KSm3Cu8Si6As2 (P4/mmm) by r²SCAN (remark: 4f moments left out) -> magnetic moment 0.00 μB/atom
SrSi3O7 (P21) by HSE -> calculated band gap 6.65 eV
KLi8Ba15Sc8Si16 (P1) by r2SCAN+rVV10 -> bulk modulus 37 GPa
CuInZrSe2S (P-3m1) by r2SCAN+rVV10 -> shear modulus 17 GPa, Young's modulus 45 GPa
Ca3Y2Si3O12 (I4_1/acd) by HSE -> calculated band gap 4.99 eV
TlMoS2 (P6_3/mmc), face: (0 0 1) by a learned potential, on slabs that it relaxed and DFT didn't -> mean surface energy of the equilibrium shape, from slabs that a learned potential relaxed and DFT didn't 0.65 J/m², share of the equilibrium shape on its main form of face, from slabs that a learned potential relaxed and DFT didn't 54 %, flatness of the equilibrium shape, from slabs that a learned potential relaxed and DFT didn't 2.44, elongation of the equilibrium shape, from slabs that a learned potential relaxed and DFT didn't 1, sphericity of the equilibrium shape, from slabs that a learned potential relaxed and DFT didn't 0.81, share of the equilibrium shape on {001}, from slabs that a learned potential relaxed and DFT didn't 54 %
NaAcTe2 (R-3m) by r2SCAN+rVV10 -> density 5.78 g/cm³, energy above competing phases -14 meV/atom, cohesive energy 4.15 eV/atom
AlWO4 (P2_1/c) by r2SCAN+U -> volume 9.9 Å³/atom [experiment: AlWO4 (C2/m): volume = 9.78 Å³/atom (diffraction)]
KSiTe (Fm-3), (110) facet by r2SCAN+rVV10 -> surface energy 0.34 J/m2
BaBi2V4O16 (P-3) by HSE -> calculated band gap with spin-orbit coupling 2.96 eV
AgScSnSe4 (Imma), (110) facet by r²SCAN -> surface energy 0.36 J/m2
Fe7Al (I4/mmm), (001) surface by r²SCAN -> surface energy 2.18 J/m2
Th2Pt2PbSn (P-4m2) by HSE -> calculated least direct gap 1.04 eV, calculated band gap with spin-orbit coupling 0.75 eV
Zn4GaAlAs2Se4 (C2) by r²SCAN -> shear modulus 34 GPa, Young's modulus 88 GPa
TlBiSn6Te8 (Fm-3m) by r2SCAN+rVV10 -> shear modulus 29 GPa, Young's modulus 71 GPa
SrNiO3 (P6_3cm) by r2SCAN+U -> shear modulus 51 GPa, Young's modulus 131 GPa